- MoO3-II [P21/m], N substituting for O (2-fold site), 8.33% N: rev-vdW-DF2 calculated largest energy gap near the Fermi level 0.944 eV, calculated ε(lowest unoccupied) − ε(highest occupied) 0.224 eV; vs observed: undoped MoO3 (Pnma): band gap 2.9 eV (crystalline)
- Sb2STe2, neutral point defect V_Sb (6-fold site) in a sheet, 35-atom supercell: DFT (PBEsol) (remark: doubtful) E_vac − EF 5.70 eV
- Ge4BiSb3Te10 [Pm, no. 6]: DFT (PBE) average distance between Sb and its 6 nearest neighbours 3.109 Å, average distance between Bi and its 6 nearest neighbours 3.180 Å
- SnGe3SSe3 [R3m], sheet, 1 layer: DFT-LDA calculated band-gap energy 0.00 eV
- Li3Sc [Pm-3m, no. 221]: DFT (PBEsol) formation energy from the elements 0.27 eV atom⁻¹
- Ca6N2SbAs [Fm-3m, no. 225]: DFT (PBE) (remark: doubtful) static relative permittivity 35.6
- (10-10)-oriented ZrN surface [P6_3/mmc, no. 194], d_slab = 8.2 Å: PET-OMat-S (machine-learned potential) γ_surf 1.51 J m⁻²
- Sr3Nb2TiO9 [P-3m1, no. 164], neutral point defect V_Nb, 30-atom cell, chemical potentials of the pure elements: SevenNet-0 (machine-learned potential) formation energy 4.32 eV
- (100)-oriented KCdSb surface [P4/nmm, no. 129], d_slab = 4.8 Å: SevenNet-l3i5 (machine-learned potential) γ_surf 0.24 J m⁻²
- InGaSb2, (11-20)-oriented film, ~9 Å thick, outermost Sb replaced by As: DFT-LDA electron affinity 3.95 eV
- γ-GaSe, two-dimensional (2D) nanosheet, 2L: WC calculated minimum direct energy gap 1.427 eV; vs observed: GaSe (R3m): band gap 3.5 eV (film, doped, 1 layer, 77 K, Scanning tunnelling spectroscopy)
- Al5In3P4As4 [P1, no. 1]: hybrid DFT (HSE06) calculated band-gap energy 2.11 eV
- TaWSe4 [P-6m2, no. 187], neutral point defect V_Ta, 24-atom cell, chemical potentials of the pure elements: DFT (PBE) (remark: doubtful: it includes the strain energy of another functional's geometry) formation energy 3.70 eV
- (100)-oriented ScVSn2 surface [Pmn2_1, no. 31], d_slab = 4.2 Å: DFT (r2SCAN) N(E) within ~0.2 eV of EF 0.714 states/eV per atom, degree of spin polarisation around EF 22.27 %, maximum local spin moment 2.565 μ_B
- TiS2 [I4_1/amd, no. 141], point defect Nb_Ti, on 1 of 8 sublattice sites: DFT (PBEsol) lattice parameter a 6.803 Å, unit-cell parameter c 9.560 Å, avg. dopant–NN distance (6 neighbors) 2.441 Å, relative change in volume per atom -0.486 %
- LiPt, (11-20) film, about 8 Å thick, with Ag for the outermost Li: DFT-LDA E_vac − EF 4.78 eV
- NaAgSc2Te2Se2 [P4/mmm, no. 123]: DFT (r2SCAN) calculated band-gap energy 0.00 eV
- (001)-oriented rock-salt HfN surface, d_slab = 15.9 Å: AM05 N(E) within ~0.2 eV of EF 0.301 states/eV per atom
- TaSTe [R3m, no. 160], two-dimensional (2D) nanosheet, 2L: DFT-LDA N(E) within ~0.2 eV of EF 0.986 states/eV per atom
- (11-20)-oriented WC-type MoC surface, d_slab = 7.2 Å: DFT (PBE) (remark: doubtful: it includes the strain energy of another functional's geometry) γ_surf 3.35 J m⁻²
- (110)-oriented TiRuNiAl surface [P4mm, no. 99], d_slab = 4.3 Å: DFT (PBE) γ_surf 1.87 J m⁻²
- AuCuAl2 [P2_1/m, no. 11]: DFT (PBEsol) N(E) within ~0.4 eV of EF 0.243 states/eV per atom
- (111)-oriented diamond cubic Si surface, H-terminated 12.6 Å slab: DFT-LDA electron affinity 3.99 eV
- SnSSe [Cm, no. 8], two-dimensional (2D) nanosheet, 2L: rev-vdW-DF2 calculated band-gap energy 0.78 eV; vs observed: SnSSe (alloy, P-3m1): band gap 1.59 eV (nanostructure, diffuse reflectance)